First-principles data

Crystal, Space group, Case, measured, Theory, Remark, Result
antiperovskite Ca₃SnO, Pm-3m, -, volume = 22.59 Å³/atom (diffraction), r2SCAN, -, volume 22.5 Å³ per atom
epsilon-FeSi, P2₁3, +1% isotropic strain within the (111) plane, "unstrained FeSi (P213): a = 4.483 Å, density = 6.1 g/cm³ (300 K)", PBE, -, cell length a 4.470 Å; mass per unit volume 6.244 g/cc; average nearest-neighbour interatomic distance 2.286 Å; d_min(Si–first shell) 2.269 Å; first-shell Si bond distance (max.) 2.790 Å; strain along the (111) plane normal -0.533 %
Y₃Sc₂GaN₆, P3m1, -, -, PET-OMat-S (machine-learned potential), -, bulk elastic modulus 169 GPa
Ga₅P₂Bi₃, Imm2, -3% isotropic strain within the (100) plane, -, PET-OMAD-S (machine-learned potential), -, strain energy per atom 14.00 meV/atom; mean in-plane normal stress in the tension-positive convention -2.849 GPa
NiSi, Pmmn, +2.4% isotropic strain within the (010) plane, "NiSi (Pnma): highest zone-centre phonon = 398 cm⁻¹ (film, Raman scattering at room temperature)", LDA, without LO-TO splitting, maximum zone-center phonon frequency (no LO-TO splitting) 397 cm⁻¹
ScIn₂AlN₄, Cm, -, -, SevenNet-l3i5 (machine-learned potential), -, bulk elastic modulus 139 GPa
ZrCrN₂, P-3m1, at the lattice parameters of ZrMoN₂, -, r2SCAN, -, net spin moment 0.65 μB/atom
Li2MgZnH6, Fm-3m, -, -, PBE, doubtful: it includes the strain energy of another functional's geometry, enthalpy of formation -0.03 eV per atom